DFT results

r2SCAN+U predicts that Ra2CoB6O12 (space group R-3) has a volume of 11.9 Å³ per atom. r2SCAN+rVV10 predicts that Ag3CuS2 (space group R-3m, #166) has a volume of 23.7 Å³ per atom. In the lab, Ag3CuS2 (I41/amd) shows a volume of 18.41 Å³/atom (diffraction). r2SCAN predicts that SrIr2GeSi (space group I4mm, #107) has a volume of 18.4 Å³ per atom. r2SCAN gives Mg3Al (space group Pm-3m, #221) a volume of 20.6 Å³ per atom. r2SCAN+U+rVV10 gives Co5(TeO3)4Cl2 (space group C2/c, #15) a volume of 14.8 Å³ per atom. r2SCAN+rVV10 predicts that CuHgI2 (space group P2/m) has a volume of 32.5 Å³ per atom. r2SCAN gives γ-CuMoO4 (space group P-1) a volume of 12.7 Å³ per atom. Experimentally, it has a volume of 12.68 Å³/atom (diffraction). r2SCAN+rVV10 gives K3Ce2YS6 (space group C2/m) a volume of 27.1 Å³ per atom. r2SCAN gives CoRhSb2 (space group Pnnm, #58) a volume of 18.2 Å³ per atom. r2SCAN+rVV10 predicts that La3CoTe (space group P6_3/m, #176) has a volume of 28.6 Å³ per atom. r2SCAN gives Y6C2PSe3 (space group C2/m, #12) a volume of 21.3 Å³ per atom. r2SCAN gives TaNi3Se4 (space group P-43m, #215) a volume of 21.0 Å³ per atom. r2SCAN gives CuAu5 (space group C2/m, #12) a volume of 16.7 Å³ per atom. r2SCAN gives TlSr2SbO6 (space group P2_1/c, #14) a volume of 14.0 Å³ per atom. r2SCAN predicts that MnAlCr2Se6 (space group R3, #146) has a volume of 20.5 Å³ per atom. r2SCAN+U predicts that TlBaUBr6 (space group P-31c, #163) has a volume of 42.0 Å³ per atom. r2SCAN+U predicts that Ni2InSnO6 (space group R3, #146) has a volume of 10.9 Å³ per atom. r2SCAN predicts that CsVO(SO4)2 (space group P2_1/c, #14) has a volume of 15.8 Å³ per atom. r2SCAN predicts that Zr3Ti4 (space group P6_3/m, #176) has a volume of 19.9 Å³ per atom. r2SCAN predicts that La2AuGa12 (space group P4/nbm, #125) has a volume of 20.2 Å³ per atom. r2SCAN gives NbCoGa (space group R3m, #160) a volume of 14.7 Å³ per atom. r2SCAN gives La2YScO6 (space group P2_1/c, #14) a volume of 14.3 Å³ per atom. r2SCAN gives Eu4N2HBr (space group R-3m, #166) a volume of 19.8 Å³ per atom. r2SCAN gives Mg2MnN2 (space group C2/m) a volume of 11.8 Å³ per atom.